Computed values

We ran r²SCAN+SOC on tetragonal CsZnTlCl4 [I4mm] and found that its theoretical smallest direct gap is 4.169 eV.
When SrCaCdAsSb [Cmc21] (-2% uniaxial strain along [100]) is calculated with HSE06, the theoretical smallest direct gap is 1.114 eV, the energy relative to the unstrained cell is 2.951 meV/atom and the uniaxial stress, positive in tension is -1.595 GPa.
When orthorhombic GeSi5 [Imm2] (at p = 2 GPa) is calculated with mBJ, the theoretical smallest direct gap is 1.668 eV.
When rhombohedral Tl2FBr [R-3m] (lattice parameters set to Cs2FBr values) is calculated with HSE06, the theoretical smallest direct gap is 3.625 eV.
When Zr2N2S [P-3m1] is calculated with M06-2X, the theoretical smallest direct gap is 5.289 eV.
Experiment gives unstrained WSe2 (P63/mmc) a smallest direct gap of 1.62 eV (spectroscopic ellipsometry). When 3R-WSe2 [R3m] (+1% biaxial strain in the (0001) plane) is calculated with LDA, the theoretical smallest direct gap is 1.599 eV.
Measurements on Al0.75Ga0.25N (alloy, wurtzite, P63mc) find a band gap of 5.25 eV (film, 300 K, deep-UV photoluminescence). We ran evGW0@PBEsol on tetragonal GaAl3N4 [P-4m2] and found that its theoretical smallest direct gap is 4.732 eV.
We ran HSE06 on monoclinic Na2CdGeTe2Se2 [C2] and found that its theoretical smallest direct gap is 1.644 eV and its hole mass (harmonic mean over directions) is 1.207 m_e.
We ran r²SCAN on tetragonal Ba2LaAgF8 [I4/mmm] and found that its theoretical smallest direct gap is 4.043 eV.
In experiments on AgInTe2 (I-42d), the smallest direct gap is 1.12 eV (300 K, absorption). We ran r²SCAN on chalcopyrite silver indium telluride and found that its theoretical smallest direct gap is 0.550 eV.
We ran SCAN0 on rhombohedral Sc3Al2N5 [R-3m] and found that its theoretical smallest direct gap is 3.805 eV.
We ran DD-RSH-CAM on Rb2ZrCl2Br4 [C2/m] (-2% uniaxial strain along [010]) and found that its theoretical smallest direct gap is 5.581 eV.
We ran HSE06 on tetragonal MgIn2Te4 (magnesium indium telluride) [I4/m] and found that its theoretical smallest direct gap is 1.748 eV.
When In3AlP2As2 [P3m1] (-1.5% uniaxial strain along [1-100]) is calculated with RS-DDH+SOC, the theoretical smallest direct gap is 0.904 eV.
Measurements on CdTe (P63mc) find a band gap of 1.47 eV (film, UV-Vis absorption). When wurtzite cadmium telluride (at p = 4 GPa) is calculated with TASK, the theoretical smallest direct gap is 2.229 eV.
We ran r²SCAN on orthorhombic Cs2CaS2 [Ibam] and found that its theoretical smallest direct gap is 3.311 eV.